Calculated properties

Formula & Symmetry & Functional & Shear modulus [GPa] & Young's modulus [GPa] & Poisson ratio & Density [g/cm³] & Hydrostatic bulk modulus [GPa] & Universal anisotropy index & lab value \\
\hline
PS & P21/c & r²SCAN+rVV10 & 7.9 & 20.0 & 0.27 & 2.18 & 11.3 & 4.6 & PS (α, C2/c): density 2.22 g/cm³ (290 K, monoclinic) \\
intermetallic La$_2$Pt$_2$Ag$_3$ & #12 & DFT (r2SCAN) & 25.4 & 69.8 & 0.37 & 10.6 & 91.0 & 0.93 & - \\
C14 Laves phase DyMg$_2$ & - & DFT (r2SCAN) & 25.0 & 63.4 & 0.27 & 4.54 & 45.0 & 0.14 & - \\
nickel(II) orthosilicate & #62 & r²SCAN+U & 80.7 & 208 & 0.29 & 4.89 & 160 & 0.13 & shear modulus 80.7 GPa (olivine, single crystal, 298 K, Hill average of single-crystal constants, Brillouin scattering), Poisson's ratio 0.29 (olivine, single crystal, 298 K, Hill average of single-crystal constants, Brillouin scattering), density 4.921 g/cm³ (olivine, X-ray cell), bulk modulus 163 GPa (olivine, single crystal, 300 K, high-pressure single-crystal XRD) \\
intermetallic CaZnAl$_3$ & #107 & DFT (r2SCAN) & 53.4 & 126 & 0.18 & 3.14 & 66.4 & 0.11 & - \\
titanium nickel antimonide (Ti$_2$NiSb) & #11 & DFT (r2SCAN) & 55.1 & 145 & 0.31 & 6.75 & 127 & 1.8 & - \\
HgIn4Te3 & P2/c & r²SCAN+rVV10 & 12.5 & 33.9 & 0.36 & 7.40 & 39.7 & 2.8 & - \\
V$_2$MnIr$_2$CuGa$_2$ & #115 & DFT (r2SCAN) & 36.4 & 103 & 0.41 & 11.5 & 201 & 35 & - \\
potassium magnesium carbonate & #166 & DFT (r2SCAN) & 27.4 & 71.9 & 0.31 & 2.80 & 55.2 & 5.2 & density 2.671 g/cm³ (single crystal), bulk modulus 57 GPa (single crystal, synchrotron single-crystal XRD in a diamond-anvil cell) \\
intermetallic Co$_2$FeAl & #123 & DFT (r2SCAN) & 121 & 302 & 0.25 & 7.33 & 202 & 0.70 & - \\
intermetallic Au$_2$ZnSn$_2$ & #11 & DFT (r2SCAN) & 18.4 & 51.0 & 0.39 & 11 & 73.3 & 1.2 & - \\
intermetallic Ni$_3$RhGa$_4$ & #146 & DFT (r2SCAN) & 55.0 & 149 & 0.35 & 9.07 & 169 & 0.04 & - \\
InHf2Te4 & P2/m & r²SCAN+rVV10 & 22.1 & 52.8 & 0.19 & 7.32 & 26.4 & 1.4 & - \\
C$_{10}$H$_{19}$Br$_2$N$_3$ & #4 & r²SCAN+rVV10 & 4.1 & 11.1 & 0.35 & 1.66 & 12.2 & 4.6 & - \\
Sr2SmCu2GaO7 & Ima2 & DFT (r2SCAN) & 63.3 & 163 & 0.29 & 6.17 & 125 & 0.15 & - \\
Sb4Te2S & R-3m & r²SCAN+rVV10 & 20.0 & 49.4 & 0.24 & 6.04 & 24.7 & 3.6 & - \\